DFT results

[DFT-r2SCAN] hexagonal titanium cobalt germanide TiCoGe (P-62m) (remark: doubtful: it relaxed to a cell whose proportions differ from the given one's by over 8%): ΔEf = -0.57 eV per atom
[DFT-r2SCAN] Ta2Cd (Fmmm): transverse sound velocity vt of the polycrystalline aggregate = 2.187 km s⁻¹, Debye temperature from elastic wave velocities = 274.3 K
[r2SCAN+rVV10] orthorhombic IrCoRhAl₄ intermetallic (Amm2), (001) biaxial strain, ε = -1%: calculated bandgap energy = 0.00 eV
[DFT-r2SCAN] monoclinic VAu₄ intermetallic (C2/m): mean atomic volume = 17.0 Å^3/atom
[HSE06+D3(BJ)] coronene (C₂₄H₁₂): calculated bandgap energy = 3.06 eV [experiment: C24H12 (P21/c): optical gap 2.8 eV (film, 100 nm, electron energy-loss spectroscopy)]
[DFT-r2SCAN] PdNi2B (Cmcm), -0.5% biaxial strain in the (001) plane: reflectivity R(λ = 589 nm) = 63.49 %, real refractive index (589 nm) = 2.254, extinction coefficient k at 589 nm = 3.756, real refractive index (193 nm) = 1.580, extinction coefficient k at 193 nm = 1.775
[DFT-r2SCAN] rhombohedral lanthanum indium sulfide LaInS₂ (R-3m): hole eff. mass (directional harmonic avg.) = 0.392 m₀, arithmetic mean of the Voigt and Reuss shear moduli = 19.90 GPa, VRH Young's modulus = 51.52 GPa, elastic modulus C11 = 74.92 GPa, elastic modulus C12 = 26.11 GPa
[MS-PBEl] Sr6TaO8 (Fm-3m): ΔEf = -2.69 eV per atom
[DFT-r2SCAN] cubic magnesium vanadium nitride MgV₃N (Pm-3m), constrained to the MgTi₃N lattice: average distance from each atom to its closest neighbor = 2.265 Å, ⟨d⟩ from the V site to its 2 NNs = 2.092 Å
[DFT-PBEsol] monoclinic InAg₂SeS₂ (Cc), (001) biaxial strain, ε = +1% (remark: doubtful: the average over energy may be far from the value at the Fermi level itself, and can even change the other way): DOS within ~0.4 eV of EF = 0.460 states/eV per atom
[DFT-HSE06] AuGa (P21/m), on the lattice of AuAl: calculated bandgap energy = 0.00 eV [experiment: unstrained AuGa (Pnma): band gap 0 eV (a metal, no gap)]
[PET-OMat-S (machine-learned potential)] Magnéli phase Ti₉O₁₇, (010) biaxial strain, ε = -2%: E_strain = 9.105 meV/atom, direction-averaged in-plane stress σip (positive for tension) = -6.896 GPa
[DFT-PBEsol] trigonal VWMn₄ intermetallic (P-3m1): mean atomic volume = 11.7 Å^3/atom
[rVV10] C10H8Br2Cl2N2Pt (P-1), at 1 GPa: mean atomic volume = 12.2 Å^3/atom [experiment: C10H8Br2Cl2N2Pt (P-1) at ambient pressure: volume 13.07 Å³/atom (150 K, diffraction)]
[DFT-PBEsol] monoclinic chromium molybdenum manganese silicide CrMo₂Mn₆Si₃ (C2/m) (remark: without LO-TO splitting): highest Γ-point phonon frequency = 382 cm-1
[r2SCAN+D4] SeO (Ama2): conduction-band effective mass = 0.27 m₀